First-principles data

HfZr3S8 [Amm2] was studied in MACE-MPA-0+D3(BJ) (machine-learned potential), where its atomic volume equals 20.2 Å^3/atom.
Pb2GaSbO6 [P4/mmm] was studied in r2SCAN+rVV10, where its atomic volume equals 12.4 Å^3/atom.
Within PBEsol, ZrSi2O6 [C222] is found to have an atomic volume of 17.1 Å^3/atom.
PbHgS2 [P-4m2] was studied in PBEsol, where its atomic volume equals 29.9 Å^3/atom.
perovskite LaYO3 was studied in PET-MAD-S 1.6 (machine-learned potential), where its atomic volume equals 15.3 Å^3/atom.
Within PBEsol, Ga4N [Pm-3m] is found to have an atomic volume of 15.7 Å^3/atom.
Within revTPSS, C15 LuAl2 is found to have an atomic volume of 17.4 Å^3/atom.
SrFe2P4O14 [P-1] (-1.5% (001) biaxial strain) was studied in PBEsol (remark: not the ground state), where its atomic volume equals 12.1 Å^3/atom. When unstrained SrFe2P4O14 (P-1) is measured, the volume is 12.15 Å³/atom (298 K, diffraction).
LiAgTaNbO6 [C2] was studied in PBE, where its atomic volume equals 13.5 Å^3/atom.
Within r²SCAN, HAuO2 [Pmn21] (at 10 GPa) is found to have an atomic volume of 9.4 Å^3/atom.
Within PBE, CrSb [P6_3/mmc] (starting from the wurtzite structure) is found to have an atomic volume of 25.7 Å^3/atom.
Within PBEsol, CaBe2Ge2-type ThNi2P2 is found to have an atomic volume of 14.7 Å^3/atom.
BiSbTe3 [R3m] was studied in PBEsol, where its atomic volume equals 31.3 Å^3/atom.
Within PBE, Ta3W2Pt5 [P4/mmm] is found to have an atomic volume of 16.0 Å^3/atom.
Zr3HfO8 [I-42m] was studied in SevenNet-l3i5 (machine-learned potential), where its atomic volume equals 11.6 Å^3/atom.
Within MACE-MPA-0 (machine-learned potential), As2O5 [Fdd2] is found to have an atomic volume of 16.8 Å^3/atom. When As2O5 (P212121) is measured, the volume is 12.07 Å³/atom (diffraction).
La3TiO6 [Pm] was studied in PBE, where its atomic volume equals 15.4 Å^3/atom.
YAgGe [P-62m] (-1% uniaxial strain along [11-20]) was studied in PBEsol, where its atomic volume equals 19.8 Å^3/atom.
WMoS2Te2 [P-6m2] was studied in rVV10, where its atomic volume equals 22.2 Å^3/atom.
ZrGeO4 [Pmma] was studied in RPBE, where its atomic volume equals 13.3 Å^3/atom. In the lab, ZrGeO4 (I41/a) shows a volume of 10.41 Å³/atom (diffraction).
Within PBE, ZrTa2Nb3N6 [C2/m] (remark: doubtful: the cell's symmetry or starting geometry may have kept it from a lower structure) is found to have an atomic volume of 11.0 Å^3/atom.
AuCuIn8 [C222] (-3% biaxial strain in the (001) plane) was studied in PET-OMat-S (machine-learned potential), where its atomic volume equals 24.6 Å^3/atom.
Within PBE, ZrTiGe2 [Pmmn] is found to have an atomic volume of 17.8 Å^3/atom.
Within PBEsol, ZrCdH3 [Cmcm] is found to have an atomic volume of 11.1 Å^3/atom.